Compound; Symmetry; System; Functional; Remark; Result; measured
4H-CdI2; -; sheet, 1 layer; LDA; -; E_vac − E_VBM 6.35 eV; -
C1 Ge1 Si2; P3m1; C-site As, 1 in 9; PBEsol; -; N(E) within ~0.4 eV of EF 0.227 states/eV per atom; -
Ba1 Na2 S2; P-3m1; S-site As, 1 in 12; PBE; doubtful: it includes the strain energy of another functional's geometry; ΔE_sub 3.24 eV; -
Cd1 Hg1 S1 Se1; P3m1; Se-site Te, 1 in 9; PBEsol; -; "lattice parameter along the a axis 4.245 Å; length of lattice vector c 6.961 Å; average of the 4 shortest interatomic distances from the doping site 2.779 Å; lattice volume change on a per-atom basis 1.133 %"; -
Ta2WSi6; C222; (001) surface, 6.5 Å film; PBEsol; -; "mean NN distance 2.561 Å; height difference between the highest and lowest nuclei in the film 4.477 Å; smallest interatomic separation 2.522 Å"; -
N1 Ti1 Zr1(100) slab; Cmmm; 6.9 Å film; PBEsol; -; N(E) within ~0.2 eV of EF 0.707 states/eV per atom; -
tetragonal WSi2; I4/mmm; neutral interstitial H atom, 27-atom cell; PBEsol; -; N(E) within ~0.4 eV of EF 0.150 states/eV per atom; -
Co1 Mo1(101) slab; P4/mmm; 17.0 Å film; rVV10; -; N(E) within ~0.2 eV of EF 0.875 states/eV per atom; -
Al1 C1 Hf1 Nb1; P-3m1; neutral vacant C site (next to 6 Nb), 32-atom cell, from the pure elements; PET-OMAD-S (machine-learned potential); -; E_form 2.85 eV; -
Al4 Ga1 P5; R3m; -; PET-OMAD-S (machine-learned potential); -; atomic volume 20.4 Å³/atom; -
beta-Ge3N4; P6_3/m; -; HSE06; -; calculated bandgap 3.23 eV; -
1T-SnSSe; -; sheet, 4 layers; r2SCAN+D3(BJ); -; calculated minimum direct band gap 1.108 eV; -
Ir1 Si2 Ti1; P2_1/m; -; PET-OMat-S (machine-learned potential); -; softest optical mode frequency at q = 0 (negative if unstable) 98.97 1/cm; -
S1 Se1 Ta1; R3m; sheet, 2 layers; PBE+D3(BJ); -; cleavage energy 0.65 J/m²; -
Si4 Ti3 V1; Pmmm; Ti-site Zr (site 3 of 3), 1 in 12; PET-MAD-S 1.6 (machine-learned potential); -; ΔE_sub 0.26 eV; -
LaGa2; P6/mmm; -; PET-OMat-S (machine-learned potential); -; atomic volume 24.1 Å³/atom; volume 23.79 Å³/atom (diffraction)
Al2 Ga1 Sb3; P3m1; neutral antisite Ga on the Sb sublattice (next to 1 Al and 3 Ga), 24-atom cell; PBE; -; "avg. 1NN radial relaxation around the defect (+ outward, − inward) -0.111 Å; maximum host-atom displacement 0.142 Å"; -
MoB2; P63/mmc; (10-10) surface, 5.0 Å film; LDA; doubtful: it includes the strain energy of another functional's geometry; surface energy γ 2.96 J/m²; -
C15 ZrMo2; Fd-3m; Zr-site Y, 1 in 8; PBE; -; N(E) within ~0.4 eV of EF 0.684 states/eV per atom; -
Bi2 O4 Sr1; -; sheet; PBE; -; E_vac − E_VBM 4.77 eV; -
As7 In8 P1; R3; neutral antisite As on the In sublattice (site 1 of 4), 32-atom cell, from the pure elements; PBE+D3(BJ); doubtful: it includes the strain energy of another functional's geometry; E_form 1.00 eV; -
Hg4Se3Te; P3m1; In substituting for Hg (site 1 of 4), 1 in 16; PBEsol; -; ΔE_sub -0.31 eV; -
Bi1 Li2 Nb1 O6; R-3; -; SevenNet-l3i5 (machine-learned potential); -; bulk modulus 121 GPa; -
NaCl-type LuBi(001) slab; -; 6.1 Å film; WC; doubtful: it includes the strain energy of another functional's geometry; surface energy γ 0.60 J/m²; -
Ge1 O4 Si1; I4_1md; Ge-site B, 1 in 6; SCAN; doubtful; "total spin moment per cell 0.467 Bohr magnetons; maximum atom-resolved spin moment 0.170 Bohr magnetons"; -
D022 VAl3(100) slab; -; 7.5 Å film; WC; -; "N(E) within ~0.2 eV of EF 0.669 states/eV per atom; spin polarization near EF -3.94 %; maximum atom-resolved spin moment 0.814 Bohr magnetons"; -
Cd2 Se1 Te1(11-20) slab; R3m; 6.7 Å film; PBE; doubtful: it includes the strain energy of another functional's geometry; surface energy γ 0.23 J/m²; -
rock-salt LaSb(001) slab; -; 13.1 Å film; PBE; -; surface energy γ 0.49 J/m²; -
cubic MgO2; -; neutral vacant Mg site, 24-atom cell; revTPSS; -; "total spin moment per cell 2 Bohr magnetons; maximum atom-resolved spin moment 0.174 Bohr magnetons"; -
ZnAl2O4 spinel; Fd-3m; -; LDA; -; lattice parameter along the a axis 8.025 Å; a = 8.088 Å (spinel, 298 K)
Ag1 Au5(110) slab; C2/m; 10.9 Å film; PBEsol; -; surface energy γ 1.30 J/m²; -
Ba1 Cd2 P2(11-20) slab; P-3m1; 6.7 Å film; HSE06@PBE; -; calculated minimum direct band gap 1.119 eV; bulk Ba1 Cd2 P2 (P-3m1): band gap 1.46 eV (powder, photoluminescence)